Computed values

In experiments on Sr(NO3)2 (Pa-3), the refractive index is 1.586 (single crystal, at 589 nm). HSE06+D3 predicts that Sr(NO$_3$)$_2$ (strontium nitrate) [#205] (remark: of the electrons alone, at long wavelengths) has a refractive index of 1.55 and an optical anisotropy Δn of 0.000.
In the lab, BeO (P63mc) shows a refractive index of 1.719 (hexagonal, 293 K) and a size of the birefringence of 0.014 (single crystal). HSE06 gives bromellite (beryllium oxide) (structure relaxed at the r²SCAN level) (remark: on the structure from r²SCAN, of the electrons alone, at long wavelengths) a refractive index of 1.71 and an optical anisotropy Δn of 0.0158.
In experiments on BaS (Fm-3m), the refractive index is 2.155 (at 589 nm). revPBE+D3 predicts that B1 barium sulfide (remark: of the electrons alone, at long wavelengths) has a refractive index of 2.18 and an optical anisotropy Δn of 0.000.
HSEsol predicts that orthorhombic LaGaO3 [Pnma] (remark: of the electrons alone, at long wavelengths) has a refractive index of 2.09 and an optical anisotropy Δn of 0.0320.
HSE06 predicts that Ba5 O15 Ta4 [#164] (remark: of the electrons alone, at long wavelengths) has a refractive index of 2.04 and an optical anisotropy Δn of 0.103.
PBE0 gives Bi2O2Se [I4/mmm] (remark: of the electrons alone, at long wavelengths) a refractive index of 3.19 and an optical anisotropy Δn of 0.370.
Measurements on KMgF3 (Pm-3m) find a refractive index of 1.404 (powder, at 589 nm, grain immersion). r2SCANh gives perovskite potassium magnesium fluoride (remark: of the electrons alone, at long wavelengths) a refractive index of 1.41 and an optical anisotropy Δn of 0.000.
BLYP gives Ba1 F4 Fe1 [#36] (remark: of the electrons alone, at long wavelengths) a refractive index of 1.64 and an optical anisotropy Δn of 0.0838.
Experiment gives GaP (F-43m) a refractive index of 3.02. LDA predicts that zinc blende gallium phosphide [#216] (remark: of the electrons alone, at long wavelengths) has a refractive index of 3.26 and an optical anisotropy Δn of 0.000.
In experiments on CsI (Pm-3m), the refractive index is 1.79 (typical value). r2SCAN+rVV10 with independent particles and G0W0's gap, at long wavelengths predicts that CsCl-type CsI [Pm-3m] (on the r2SCAN+rVV10 structure) has a refractive index of 1.75 and an optical anisotropy Δn of 0.000.
Experiment gives YAlO3 (Pnma) a refractive index of 1.938 (at 589 nm) and a size of the birefringence of 0.017 (single crystal, at 589 nm). r²SCAN gives yttrium orthoaluminate perovskite (structure from r2SCAN with the rVV10 vdW correction) (remark: of the electrons alone, at long wavelengths) a refractive index of 1.96 and an optical anisotropy Δn of 0.0316.
In the lab, NaBePO4 (P21/c) shows a refractive index of 1.558 (beryllonite, at 589 nm, monoclinic mineral) and a size of the birefringence of 0.009 (beryllonite, single crystal, at 589 nm). revPBE+D3 predicts that beryllonite (sodium beryllium phosphate) (remark: of the electrons alone, at long wavelengths) has a refractive index of 1.59 and an optical anisotropy Δn of 0.0118.
LDA gives Ag2MoO4 [Fd-3m] (remark: of the electrons alone, at long wavelengths) a refractive index of 2.47 and an optical anisotropy Δn of 0.000.
PBEsol+U gives EuWO$_4$ (europium(II) tungstate) [#88] (remark: of the electrons alone, at long wavelengths, on the crystal relaxed again in that, with a U of 8.8 eV on Eu and 6.2 eV on W) a refractive index of 1.99 and an optical anisotropy Δn of 0.00121.
When NaF (Fm-3m) is measured, the refractive index is 1.32. r2SCAN with independent particles and HSE06's gap, at long wavelengths gives rock-salt NaF [Fm-3m] (on the r2SCAN structure) a refractive index of 1.33 and an optical anisotropy Δn of 0.000.
r²SCAN predicts that Na2W2O7 [Cmce] (on the r2SCAN+rVV10 structure) (remark: of the electrons alone, at long wavelengths) has a refractive index of 1.77 and an optical anisotropy Δn of 0.200.
Measurements on BaSe (Fm-3m) find a refractive index of 2.268 (B1, at 589 nm). r2SCAN+rVV10 with independent particles and r2SCAN+rVV10's gap, at long wavelengths gives rock salt barium selenide (structure from r2SCAN with the rVV10 vdW correction) a refractive index of 2.26 and an optical anisotropy Δn of 0.000.
Experiment gives LiBaF3 (Pm-3m) a refractive index of 1.64 (at 193 nm). LDA gives inverse perovskite lithium barium fluoride (remark: of the electrons alone, at long wavelengths) a refractive index of 1.65 and an optical anisotropy Δn of 0.000.
r2SCAN+D3 gives Ba3 O9 Sb2 Zn1 [#194] (remark: of the electrons alone, at long wavelengths) a refractive index of 1.99 and an optical anisotropy Δn of 0.0310.
HSE06 predicts that FeBr$_2$ (iron(II) bromide) [#164] (using r2SCAN+D4 cell and atomic positions) (remark: on the structure from r²SCAN+D4, of the electrons alone, at long wavelengths) has a refractive index of 1.98 and an optical anisotropy Δn of 0.221.
PBE gives Ba3 O13 V4 [#15] (remark: it relaxed far from the starting structure; of the electrons alone, at long wavelengths) a refractive index of 1.85 and an optical anisotropy Δn of 0.0550.
As measured, Mg3(BO3)2 (Pnnm) has a refractive index of 1.6537 (orthorhombic, at 589 nm, middle principal value). r2SCAN0 gives kotoite (magnesium orthoborate) (remark: of the electrons alone, at long wavelengths) a refractive index of 1.62 and an optical anisotropy Δn of 0.0178.
Measurements on Ca1 O5 Si1 Sn1 (C2/c) find a refractive index of 1.784 (malayaite, at 589 nm, single value given for biaxial mineral). PBE+D3 gives Ca1 O5 Si1 Sn1 [#15] (remark: of the electrons alone, at long wavelengths) a refractive index of 1.86 and an optical anisotropy Δn of 0.0514.
Experimentally, CuSO4 (Pnma) has a refractive index of 1.733 (chalcocyanite, at 589 nm). PBE0 gives chalcocyanite (copper sulfate) (remark: of the electrons alone, at long wavelengths) a refractive index of 1.71 and an optical anisotropy Δn of 0.0225.